{"formula": "rock-salt GaTe", "xc": "r2SCAN", "density of states within about 0.2 eV of the Fermi level [states/eV per atom]": 0.385, "mean Fermi velocity [10⁵ m/s]": 11.67}
{"formula": "Ta4HfW5", "sg": "P4/mmm", "xc": "PBEsol", "density of states within about 0.2 eV of the Fermi level [states/eV per atom]": 0.865, "shear modulus (Hill average) [GPa]": 73.18, "Young's modulus (Hill average) [GPa]": 199.5, "elastic constant C11 [GPa]": 347.4, "elastic constant C12 [GPa]": 192.7, "elastic constant C13 [GPa]": 190.7}
{"formula": "MnRh5Cu2", "sg": "I4/mmm", "case": "+1.6% biaxial strain in the (100) plane", "xc": "r2SCAN+rVV10", "density of states within about 0.2 eV of the Fermi level [states/eV per atom]": 1.111, "spin polarisation near the Fermi level [%]": 38.79, "largest spin moment on one atom [μB]": 3.745}
{"formula": "tetragonal Co5 Cu1 Pt1", "sg": "I4mm", "case": "+2.25% [110]/[001] shear strain", "xc": "BEEF-vdW", "density of states within about 0.2 eV of the Fermi level [states/eV per atom]": 1.006, "spin polarisation near the Fermi level [%]": -68.34, "largest spin moment on one atom [μB]": 1.705}
{"formula": "TiNb3CrN5", "sg": "Imm2", "xc": "r2SCAN", "density of states within about 0.2 eV of the Fermi level [states/eV per atom]": 0.503, "spin polarisation near the Fermi level [%]": 18.46, "largest spin moment on one atom [μB]": 2.839}
{"formula": "beta-Co", "case": "-3% [001] uniaxial strain", "xc": "HSE06", "density of states within about 0.2 eV of the Fermi level [states/eV per atom]": 0.432, "spin polarisation near the Fermi level [%]": -54.18, "largest spin moment on one atom [μB]": 1.983, "lab value": "Co (cubic close-packed (fcc), nanocrystalline, Fm-3m): ordered moment 1.8 μB (film, 21.6 nm, for Co, 300 K, SQUID magnetometry)"}
{"formula": "Heusler MnCo2Si", "case": "under biaxial strain of -1.2% in the (001) plane", "xc": "r2SCAN", "density of states within about 0.2 eV of the Fermi level [states/eV per atom]": 0.275, "mean Fermi velocity [10⁵ m/s]": 5.743, "spin polarisation near the Fermi level [%]": 99.36, "largest spin moment on one atom [μB]": 3.135, "energy relative to the unstrained cell [meV/atom]": 3.598, "mean in-plane stress, positive in tension [GPa]": -4.408, "lab value": "unstrained MnCo2Si (L21, Fm-3m): ordered moment 3.6 μB (for Mn)"}
{"formula": "orthorhombic Mn1 Mo5", "sg": "Cmmm", "xc": "LDA", "remark": "not the ground state", "density of states within about 0.2 eV of the Fermi level [states/eV per atom]": 1.018, "spin polarisation near the Fermi level [%]": 10.08, "largest spin moment on one atom [μB]": 0.293}
{"formula": "Pt2AlSi", "sg": "P21/m", "xc": "PBEsol", "density of states within about 0.2 eV of the Fermi level [states/eV per atom]": 0.216}
{"formula": "orthorhombic Ge2 Pb1 Si1", "sg": "Amm2", "case": "-1.6% [100] uniaxial strain", "xc": "r2SCAN", "density of states within about 0.2 eV of the Fermi level [states/eV per atom]": 0.070, "energy relative to the unstrained cell [meV/atom]": 2.264, "uniaxial stress, positive in tension [GPa]": -1.662}
{"formula": "monoclinic Ni1 Pd2 Si4 Zr1", "sg": "Pm", "xc": "OFR2", "density of states within about 0.2 eV of the Fermi level [states/eV per atom]": 0.372}
{"formula": "rhombohedral In1 S1 Sc2", "sg": "R-3m", "case": "-3% [1-100] uniaxial strain", "xc": "r2SCAN", "density of states within about 0.2 eV of the Fermi level [states/eV per atom]": 0.487, "mean Fermi velocity [10⁵ m/s]": 4.172, "energy relative to the unstrained cell [meV/atom]": 5.882, "uniaxial stress, positive in tension [GPa]": -3.086}
{"formula": "monoclinic Ba1 Ca1 N4", "sg": "C2", "case": "+1.5% [001]/[010] shear strain", "xc": "WC", "density of states within about 0.2 eV of the Fermi level [states/eV per atom]": 0.441}
{"formula": "rhombohedral K1 S2 Sn1", "sg": "R-3m", "xc": "r2SCAN", "density of states within about 0.2 eV of the Fermi level [states/eV per atom]": 0.821, "mean Fermi velocity [10⁵ m/s]": 2.257, "shear modulus (Hill average) [GPa]": 16.05, "Young's modulus (Hill average) [GPa]": 42.49, "elastic constant C11 [GPa]": 56.61, "elastic constant C12 [GPa]": 28.60}
{"formula": "tetragonal Ba1 Ce1 Mn2 O6", "sg": "P4/mmm", "xc": "PBEsol", "density of states within about 0.2 eV of the Fermi level [states/eV per atom]": 0.895, "spin polarisation near the Fermi level [%]": 73.55, "largest spin moment on one atom [μB]": 3.237}
{"formula": "tetragonal Cu3 V1 Zr2", "sg": "P4/mmm", "xc": "LDA", "density of states within about 0.2 eV of the Fermi level [states/eV per atom]": 1.127}